DFT results

formula; symmetry; case; theory; remark; result; experiment
rhombohedral Ga3AlO6; R3; neutral Ga monovacancy (V_{Ga}) (site 3 of 3), 40-atom supercell; PW91; -; "net spin magnetic moment per cell 3 μB; largest local magnetic moment (spin contribution) 0.286 μB"; -
L10 NiFe; P4/mmm; -; DFT (PBEsol); -; mean atomic volume 10.8 Å^3/atom; volume = 11.49 Å³/atom (diffraction)
tetragonal Cu4Zn(110); I4/m; 4.1 Å thick; revPBE; -; density of states N(E) averaged over approximately EF ± 0.2 eV 0.302 states/eV per atom; -
tetragonal WGeSi; I4mm; -; DFT (PBE); -; "stiffness matrix element C13 93.90 GPa; stiffness matrix element C33 418.5 GPa; stiffness matrix element C44 164.8 GPa; νH 0.186; longitudinal wave speed cL in a polycrystal 6.105 km/s; polycrystalline transverse sound velocity 3.792 km/s"; -
monoclinic Pt3TeSe5; Cm; neutral Se monovacancy (V_{Se}) (site 4 of 5), 27 atoms per supercell, pure elements as reference; PET-MAD-S 1.6 (machine-learned potential); doubtful: it includes the strain energy of another functional's geometry; E_f 1.64 eV; -
trigonal Mg2SSe(11-20); P3m1; 6.2 Å thick; DFT (PBE); -; electron affinity χ 3.14 eV; -
6H-ZnS; P63mc; (10-10) surface, 7.7 Å film; DFT (PBEsol); -; surface formation energy 0.87 J m-2; -
rock-salt CdS; Fm-3m; neutral Cd interstitial (Cd_{i}), 32-atom supercell; DFT (PBEsol); -; calculated HOMO-LUMO energy gap ΔEHL 0.000 eV; -
tetragonal PdF4; I41md; -; SevenNet-0 (machine-learned potential); -; mean atomic volume 13.3 Å^3/atom; PdF4 (Fdd2): volume = 12.57 Å³/atom (diffraction)
monoclinic ScCu2InO4(010); C2/m; 6.4 Å thick; HSE06 hybrid DFT; -; ionization potential (IP) 5.18 eV; -
cubic K2NiF6; Fm-3m; -; DFT (PBEsol); -; average electronic part of the relative permittivity 2.418; -
alpha-cristobalite-like CO2(001); -; 16.9 Å thick; DFT (PBE); -; "average nearest-neighbor distance ⟨dNN⟩ 1.354 Å; distance between the top and bottom atomic planes of the slab 17.02 Å; min. internuclear distance 1.185 Å"; -
PdAuSn2; P-3m1; (10-10) surface, 14.7 Å film; SevenNet-l3i5 (machine-learned potential); -; surface formation energy 0.48 J m-2; -
tetragonal Sc4CuAgAl2; P4/mmm; -; SevenNet-l3i5 (machine-learned potential); -; excess enthalpy over a mechanical mixture of Fm-3m Sc2CuAl and Fm-3m Sc2AgAl -0.334 meV/atom; -
monoclinic WMoS2Te2; Pm; 2D sheet, 1L; PBE+D3(BJ); doubtful; ionization potential (IP) 4.98 eV; -
orthorhombic Mg3ZnF8; Immm; -; SevenNet-l3i5 (machine-learned potential); -; "polycrystalline transverse sound velocity 3.616 km/s; Debye temperature derived from elastic moduli 531.1 K"; -
B1 NaCl(110); -; 4.0 Å thick; HSEsol; -; electron affinity χ 1.71 eV; NaCl (Fm-3m): electron affinity = 0.5 eV (single crystal, from Ag vacuum threshold minus Ag contact barrier, internal photoemission threshold)
rhombohedral Si3C; R-3m; P at the Si position (P_{Si}) (next to 3 C), 4.17% P-doped; r2SCAN meta-GGA; -; density of states N(E) averaged over approximately EF ± 0.4 eV 0.173 states/eV per atom; -
monoclinic Sr4CuCoN4(100); C2/m; 12.4 Å thick; DFT (PBE); doubtful: it includes the strain energy of another functional's geometry; surface formation energy 0.69 J m-2; -
CdO; Fm-3m; -; MACE-MPA-0 (machine-learned potential); -; mean atomic volume 13.6 Å^3/atom; volume = 12.94 Å³/atom (diffraction)
1T-SnSSe; -; 2D sheet, 3L; PBE+D3(BJ); -; cleaving energy 0.37 J m-2; -
tetragonal Sn2GeSi; P-4m2; neutral Si monovacancy (V_{Si}), 32 atoms per supercell, pure elements as reference; DFT (PBEsol); -; E_f 0.87 eV; -
tetragonal SrCu2Sb2(100); P4/nmm; 4.5 Å thick; MACE-MPA-0 (machine-learned potential); -; surface formation energy 0.52 J m-2; -
monoclinic PdNb2O3S3; Cm; -; r2SCAN+D3(BJ); -; "length of lattice vector a 11.24 Å; b 3.064 Å; lattice parameter c 9.334 Å"; -
Mg2Sb2SeS5; -; 2D sheet; DFT (PBE); -; "average nearest-neighbor distance ⟨dNN⟩ 2.445 Å; vertical distance between the top and bottom atoms 3.603 Å; length of lattice vector a 6.511 Å; b 11.22 Å; average bond length from Se to its 3 closest atoms 2.726 Å; average bond length from S to its 3 closest atoms 2.577 Å"; -
WS2; -; neutral W-on-S antisite in a sheet, 36-atom cell; DFT (PBE); -; "vertical distance between the top and bottom atoms 3.503 Å; average outward relaxation of the first-neighbor shell around the defect 0.019 Å; maximum atomic displacement in the host lattice 0.097 Å"; -
cubic Li3NbS4; P-43m; Ga at the Li position (Ga_{Li}), 16.7% Ga-doped; r2SCAN meta-GGA; -; "mean dopant-site bond length (CN = 4) 2.710 Å; relative change in volume per atom 6.278 %"; -
hexagonal CsLiS(11-20); P63/mmc; 6.4 Å thick; r2SCAN meta-GGA; -; "average nearest-neighbor distance ⟨dNN⟩ 2.639 Å; distance between the top and bottom atomic planes of the slab 5.022 Å; min. internuclear distance 2.216 Å"; -
V2SnMoO8; Immm; -; DFT (PBEsol); -; heat of formation -2.11 eV/atom; -
trigonal InAlNSb; P3m1; neutral In monovacancy (V_{In}), 36 atoms per supercell, pure elements as reference; DFT (PBE); doubtful: it includes the strain energy of another functional's geometry; E_f 0.88 eV; -
rhombohedral IrPd(11-20); R-3m; 6.8 Å thick; DFT (PBE); -; calculated energy band gap 0.00 eV; -
HfZrSeS3O2; -; sheet; DFT-LDA; doubtful: the cell and its end members may not have kept one structure; mixing energy relative to isostructural HfZrSeS5 and HfZrSeO5 sheets 181.2 meV/atom; -